First-principles data

Q: What does PBEsol give for Li substituting for Zn in ZnGaAlO4 in Imma (1 in 4)?
A: The substitution energy E<sub>sub</sub> is 1.14 eV.

Task: estimate the HSE06@PBE result for a nanosheet of WMoS<sub>4</sub> in Cm (layer count 2).
Answer: calculated band gap 1.78 eV
As measured, WMoS4 (alloy, P63/mmc) has a band gap of 2.2 eV (1 layer, 300 K, scanning tunnelling spectroscopy).

Task: estimate the PBE result for a neutral arsenic vacancy in Mo<sub>6</sub>InAs in Pm-3 (supercell size: 32 atoms).
Answer: DOS near E<sub>F</sub> (about ±0.4 eV) 0.563 states/eV per atom

Task: estimate the HSE06 result for a nanosheet of Janus SnSSe in P3m1 (layer count 4).
Answer: calculated minimum direct band gap 1.526 eV

Task: estimate the LDA result for a (110) slab of chalcopyrite CdGeAs<sub>2</sub> (12.6 Å slab).
Answer: valence band maximum below the vacuum level 5.03 eV

Q: What does PBEsol give for Cu2TeSe in P-6m2?
A: The DOS near E<sub>F</sub> (about ±0.2 eV) is 0.580 states/eV per atom.

Q: What does PBEsol give for the (100) surface of TaNO in C2/m (12.4 Å film)?
A: The surface formation energy is 1.04 J/m2.

Q: What does HSE06@PBE give for the (11-20) surface of InAlN2 in R3m (8.3 Å film)?
A: The CBM depth below vacuum is 4.20 eV.

Task: estimate the r2SCAN result for CdHg<sub>5</sub>S<sub>6</sub> in P31m.
Answer: mixing enthalpy with respect to P63mc CdS and P63mc HgS 1.996 meV per atom

Task: estimate the r2SCAN result for Hf<sub>4</sub>SnGeSi<sub>2</sub>O<sub>16</sub> in P-4m2 (remark: doubtful: it includes the strain energy of another functional's geometry).
Answer: mixing enthalpy with respect to I-4m2 Hf<sub>2</sub>SnSiO<sub>8</sub> and I-4m2 Hf<sub>2</sub>GeSiO<sub>8</sub> 2.380 meV per atom

Q: What does PBE give for AgCuSn in I4/mmm?
A: The second-order elastic constant C<sub>33</sub> is 126.7 GPa, the second-order elastic constant C<sub>44</sub> is 6.31 GPa, the ν<sub>VRH</sub> is 0.407, the polycrystalline longitudinal sound velocity is 3.220 km/s, the transverse elastic wave velocity in the polycrystal is 1.274 km/s and the Debye temperature Θ<sub>D</sub> from the average sound velocity is 160.9 K.

Task: estimate the r2SCAN+D3(BJ) result for WHfSe<sub>4</sub> in Cm.
Answer: length of lattice vector a 13.08 Å, lattice constant b 3.437 Å, c lattice constant 6.053 Å, theoretical density 8.396 g/cm3, mean nearest-neighbour distance 2.571 Å and cell angle beta (conventional cell) 99.69 deg

Task: estimate the HSE06 result for a nanosheet of SnSb<sub>2</sub>S<sub>2</sub>Te<sub>2</sub> in R3m (layer count 2) (remark: doubtful: the step to a band edge, which was taken from another method's bands, may not hold here).
Answer: calculated minimum direct band gap 0.279 eV

Task: estimate the r2SCAN result for a (001) slab of B20 CoSi (6.6 Å slab).
Answer: surface formation energy 2.09 J/m2

Q: What does PBEsol give for Mn substituting for Si (site 3 of 8) in SiGe in P3m1 (1 in 24)?
A: The length of lattice vector a is 3.922 Å, the c lattice constant is 25.77 Å, the average nearest-neighbor distance at the 4-coordinate dopant site is 2.399 Å and the relative change in volume per atom is 0.201 %.

Task: estimate the PBEsol result for a (010) slab of Ge<sub>2</sub>Sb<sub>2</sub>Te<sub>5</sub> in Cm (9.0 Å slab).
Answer: workfunction 4.66 eV
When Ge2Sb2Te5 (metastable rock salt, Fm-3m) is measured, the work function is 5.1 eV (film, (111) face, laser photoemission).